ordered In0.5Ga0.5S, isolated sheet, cell parameters taken from InGaSe2 by r2SCAN (remark: doubtful) => ionization potential 6.3 eV
Ga6S3Se2Te, isolated sheet, uniaxial Δa/a0 = +1.6% at fixed transverse dimensions, with a the shortest lattice vector by PBEsol (remark: doubtful) => EA 4.3 eV
ordered Ge0.8Si0.2 [C2/m] by PET-OMAD-S (machine-learned potential) => volume 22 Å³/atom
cubic caesium hexafluoroaluminate, [110] axis strained uniaxially by +0.5% by PBE0@PBE => calculated electronic band gap 9.6 eV
CaP2Pd2 [I4/mmm] by PBEsol (remark: without LO-TO splitting) => highest optical phonon frequency at Γ 449 cm^-1
cubic perovskite strontium titanium trioxide by r2SCAN => calculated electronic band gap 2.3 eV [experimental value: band gap 3.26 eV (an indirect gap, at a low temperature, by optical absorption, on a single crystal)]
ordered Sc0.8In0.2N [R-3m], (0001) biaxial strain, ε = +1% by r2SCAN => (0001) out-of-plane strain -0.440 %
MnFeGaAs [P21], +2.25% biaxial strain in the (010) plane by PET-OMat-S (machine-learned potential) => strain energy per atom 8.405 meV per atom, direction-averaged in-plane stress σip (positive for tension) 4.418 GPa
Ba6N2SiTe [P-6m2] by MACE-MPA-0 (machine-learned potential) => C11 52.50 GPa, C12 20.98 GPa, C13 7.11 GPa, C33 51.58 GPa, C44 -28.70 GPa
Sb3B5N8 [P3m1] by PBEsol => DOS within ~0.4 eV of EF 0.090 states/eV per atom
Mg2S4Sn [Pnma], [010] axis strained uniaxially by +1.2% by PBE => lattice constant a 13.04 Å, lattice parameter b 7.685 Å, c lattice constant 6.259 Å, ρ 3.129 g/cm³, nearest-neighbor distance averaged over all atoms 2.457 Å, d_min(Sn–first shell) 2.390 Å [experimental value: Mg2S4Sn (Pnma): a = 12.967, b = 7.511, c = 6.226 Å (single crystal, 296 K, single-crystal X-ray diffraction, on the paper's own axes); unstrained Mg2S4Sn (orthorhombic, Pnma): density 3.237 g/cm³ (single crystal, calculated from X-ray cell)]
Al3As2Sb [I-4m2] by AM05 (remark: doubtful) => average electron effective mass 0.13 m₀